DFT-LDA predicts that the (11-20) facet of cesium iron gallium fluoride CsFeGaF6 in P312, trigonal (t_film = 5.4 Å) has a conduction band minimum below the vacuum level of 2.97 eV.
HSE predicts that a (110)-cut slab of BAs (thickness ~12 Å, N replacing the outermost As atoms) has a conduction band minimum below the vacuum level of 4.48 eV.
r²SCAN+D3(BJ) predicts that W3VS4Te4 in P3m1, trigonal has a lattice constant a of 3.341 angstrom and a c of 26.46 angstrom.
GGA-PBEsol gives Ni-site Au in NiB2VO6 in R-3, rhombohedral (sublattice concentration 1/4) (remark: not the ground state) a DOS within ~0.4 eV of EF of 0.344 states/eV per atom, a spin polarisation of the electronic states near the Fermi level of 64.38 %, a net magnetic moment of the simulation cell (spin only) of 8.994 μB and a largest local magnetic moment (spin contribution) of 1.534 μB.
DD-r²SCANH predicts that Se-site Te in ordered Mg0.75Zn0.25Se in P-43m, cubic (Te doping level: 6.25%) has a computed largest energy gap near the Fermi level of 3.814 eV and a computed highest occupied to lowest unoccupied eigenvalue gap of 3.814 eV.
HSEsol predicts that a 2D sheet of platinum sulfide PtS2 in R-3m, rhombohedral (layer number N = 1) (remark: doubtful) has a hole eff. mass (directional harmonic avg.) of 0.774 mₑ.
PET-MAD-S 1.6 (machine-learned potential) predicts that Sn-site Ag in kesterite-type Cu2ZnSnS4 (sublattice concentration 1/4) has an energy of substitution of 1.84 eV.
HSE predicts that Au2Ag3 intermetallic in R-3m, rhombohedral has a computed VBM–CBM gap of 0.00 eV.
GGA-PBEsol predicts that a neutral Ta-on-Cu antisite in TaAu2Cu in P4/mmm (32-atom cell, from the pure elements) has a defect formation enthalpy ΔHf of 1.13 eV.
HSE predicts that ordered PbS0.5Se0.5 in Pm, monoclinic has a computed largest energy gap near the Fermi level of 0.642 eV and a computed highest occupied to lowest unoccupied eigenvalue gap of 0.642 eV. As measured, PbS0.5Se0.5 (alloy, Fm-3m) has a band gap of 0.33 eV (300 K).
GGA-PBEsol gives ordered Mg0.2Cd0.4Zn0.4Se in R3m, rhombohedral a stiffness matrix element C13 of 37.22 GPa, a stiffness matrix element C33 of 95.78 GPa, a stiffness matrix element C44 of 15.45 GPa, an isotropic Poisson ratio (VRH) of 0.347, a polycrystalline P-wave velocity of 3.959 km s⁻¹ and a transverse acoustic velocity vT in polycrystalline form of 1.915 km s⁻¹.
GGA-PBEsol predicts that the (11-20) surface of Mg3TiRh4 in R-3m (8.7 Å film) has a DOS within ~0.2 eV of EF of 0.545 states/eV per atom.
r²SCAN predicts that ordered PbTe0.1S0.1Se0.8 in P-1, triclinic has a ΔEf of -0.66 eV atom⁻¹.
r²SCAN+D3(BJ) predicts that CaMgSb2 in Pmmn (remark: doubtful: it includes the strain energy of another functional's geometry) has a ΔEf of -0.80 eV atom⁻¹.
r²SCAN+rVV10 predicts that a neutral Ru vacancy defect (next to 8 Al, 1 Co and 5 Ru) in Ru3CoNiAl5 intermetallic in P4mm, tetragonal (40-atom simulation cell, with respect to the elemental phases) has a defect formation enthalpy ΔHf of 1.58 eV.
GGA-PBEsol predicts that a neutral As vacancy defect (site 2 of 4) in Ga2Al5BAs8 in Fmm2, orthorhombic (32-atom simulation cell, with respect to the elemental phases) has a defect formation enthalpy ΔHf of 3.78 eV.
HISS+SOC predicts that the Zn2NBr(1 0 0) surface in Pna21, orthorhombic (t_film = 6.2 Å) has a computed direct band gap of 3.937 eV. In the lab, bulk Zn2NBr (Pna21) shows a band gap of 3.28 eV.
HSE gives O-site P (5-fold site) in perovskite LaScO3 (P doping level: 8.33%) a computed largest energy gap near the Fermi level of 1.934 eV, a computed highest occupied to lowest unoccupied eigenvalue gap of 1.170 eV, a net magnetic moment of the simulation cell (spin only) of 1 μB and a largest local magnetic moment (spin contribution) of 0.476 μB. When undoped LaScO3 (Pnma) is measured, the band gap is 6.0 eV (onset of optical conductivity).
MS2 gives Mo6CuPt intermetallic in Pm-3, cubic (remark: doubtful: it includes the strain energy of another functional's geometry) a mixing energy relative to Mo3Pt and Mo3Cu in the Pm-3n structure of -8.425 meV per atom.
GGA-PBEsol gives the (101) surface of TiZn in P4/mmm (9.0 Å film) a DOS within ~0.2 eV of EF of 1.298 states/eV per atom.
MACE-MPA-0 (machine-learned potential) predicts that a neutral Sr vacancy defect in strontium gold antimonide Sr2AuSb in P4/mmm, tetragonal (32-atom simulation cell, with respect to the elemental phases) has a defect formation enthalpy ΔHf of 2.20 eV.
HSE gives the ordered Sn0.4Ge0.6Se0.8Te0.2(0 1 0) surface in Cm, monoclinic (t_film = 8.2 Å) a computed direct band gap of 1.323 eV.
TASK gives a neutral interstitial H atom in Mo2CSi in P-6m2, hexagonal (36-atom supercell) a DOS within ~0.4 eV of EF of 0.385 states/eV per atom.
r²SCAN+SOC predicts that a neutral Ir vacancy (6-fold site) in Y3Ir7B2 in C2/m (36-atom cell) has a DOS within ~0.4 eV of EF of 0.691 states/eV per atom.
PET-OMAD-S (machine-learned potential) gives the ruthenium silicide Ru2Si in C2/m, monoclinic a ΔEf of -0.38 eV atom⁻¹.
HSE gives CuInSe2 in P-4m2 a computed VBM–CBM gap of 0.73 eV. When CuInSe2 (I-42d) is measured, the band gap is 1.04 eV (298 K).
HSE predicts that Sb-site As (site 2 of 3) in indium aluminum antimonide In5AlSb6 in P-4m2, tetragonal (sublattice concentration 1/24) has a lattice constant a of 4.595 angstrom, a c of 19.18 angstrom, an average nearest-neighbor distance at the 4-coordinate dopant site of 2.630 angstrom and a change in cell volume per atom of -0.914 %.
GGA-PBEsol gives BaGeAs2O8 in C2/m, monoclinic a computed largest energy gap near the Fermi level of 3.018 eV and a computed highest occupied to lowest unoccupied eigenvalue gap of 3.018 eV.
GGA-PBEsol gives Fe2Ni5 intermetallic in R-3m, rhombohedral a computed VBM–CBM gap of 0.00 eV.
r²SCAN gives Ti3GaO6 in R3 a mixing energy relative to Ga2O3 and Ti2O3 in the R-3c structure of 48.82 meV per atom.
HSE predicts that a neutral Ba vacancy defect (site 2 of 2) in barium indium oxide Ba2In2O5 in C2/c, monoclinic (36-atom supercell) has a computed largest energy gap near the Fermi level of 1.418 eV, a computed highest occupied to lowest unoccupied eigenvalue gap of 0.000 eV, a net magnetic moment of the simulation cell (spin only) of 2 μB and a largest local magnetic moment (spin contribution) of 0.746 μB. Measurements on Ba2In2O5 (Ima2) find an optical gap of 2.94 eV (at an unstated temperature, by diffuse reflectance spectroscopy, on a polycrystal).
HSE06+D3(BJ) predicts that the yttrium aluminum iron iodide Y2AlFeI2 in Cm, monoclinic has a computed VBM–CBM gap of 0.00 eV.